Simulation summary

At the r²SCAN+rVV10 level, hexagonal ordered Ba₀.₅Sr₀.₅I₂ (space group P-6, No. 174) shows a magnetization M of 0.00 Bohr magnetons per atom. According to r²SCAN+U, K2Ti4F13 (space group I4mm) has a mean atomic volume of 13.9 Å3/atom. At the r²SCAN+rVV10 level, Cs2WI6 (space group I4/mmm) shows a mass per unit volume of 5.39 g/cm^3, an energy relative to the most stable decomposition products of -9 meV atom⁻¹ and a cohesive energy E_c of 2.98 eV/atom. According to DFT (r2SCAN), Ti3Se2S2Br4 (space group P2/m) has a formation enthalpy of -1.36 eV/atom. At the DFT (PBE) level, tetragonal LiZrFe₄Co₆ (space group P4/mmm, No. 123) shows a mean atomic volume of 12.3 Å3/atom. At the DFT (r2SCAN) level, tetragonal MnGaAsTe (space group P-4m2, No. 115) shows a magnetization M of 0.02 Bohr magnetons per atom. According to DFT (r2SCAN), Ga9Pb2Bi9 (space group R3m) has a mean atomic volume of 33.0 Å3/atom. According to hybrid DFT (HSE06), trigonal RbVMoCl₆ (space group P3m1, No. 156) has a formation enthalpy of -1.64 eV/atom. At the r²SCAN+U level, monoclinic Rb₂CoFeO₄ (space group C2, No. 5) shows a maximum magnetic moment on an individual atom of 3.65 μB, a saturation magnetic polarisation J_s of 0.00 T and an energy change from FM to the most stable non-FM ordering of -326 meV per magnetic atom. At the r²SCAN+U fit to orders level, CsAgMnO3 (space group P21/m) (transition: Néel) shows a T_N^MF (total-energy mapping) of 274 K, a Weiss temperature θ from a fit to spin-configuration energies of -244 K, a magnon bandwidth from energy mapping of 50 meV and a magnon velocity from energy mapping of 18.9 km s⁻¹. According to hybrid DFT (HSE06), monoclinic BiGa(BO₃)₂ (space group C2, No. 5) has a calculated min. direct gap of 5.88 eV, a mass per unit volume of 4.50 g/cm^3 and an energy relative to the most stable decomposition products of -1 meV atom⁻¹. According to r²SCAN+U, perovskite KCoF₃ has a mass per unit volume of 3.83 g/cm^3 and an energy relative to the most stable decomposition products of -28 meV atom⁻¹. Experimentally, KCoF3 (Pm-3m) has a density of 3.82 g/cm³ (perovskite). According to DFT (r2SCAN), tetragonal KCo₄O₈ (space group I4/m, No. 87) has a mean atomic volume of 9.7 Å3/atom. According to DFT (r2SCAN), tetragonal Ni₂MnSn (space group P4/mmm, No. 123) has a mean atomic volume of 13.7 Å3/atom. In experiments on Ni2MnSn (Fm-3m), the volume is 13.91 Å³/atom (diffraction). According to r²SCAN+rVV10, orthorhombic ordered SnSe₀.₅S₀.₅ (space group Pmc2₁, No. 26) has a mass per unit volume of 5.58 g/cm^3, an energy relative to the most stable decomposition products of 5 meV atom⁻¹ and a cohesive energy E_c of 3.67 eV/atom. At the r²SCAN+U level, MgMnFe4O8 (space group C2/m) shows an energy lowering from the most stable collinear to a non-collinear spin structure of 0.0 meV per magnetic atom, an energy lowering due to spin noncollinearity with the structure frozen of 0.0 meV per magnetic atom, an energy gain of noncoplanar order over the lowest coplanar or collinear state of 0.0 meV per magnetic atom, a stabilization energy of the most stable spin configuration found, collinear or not, relative to the trial's own configuration of 0.0 meV per magnetic atom, a net moment per magnetic atom from an unconstrained noncollinear calculation of 1.00 μB and a μ₀M (noncollinearity allowed) of 0.39 T.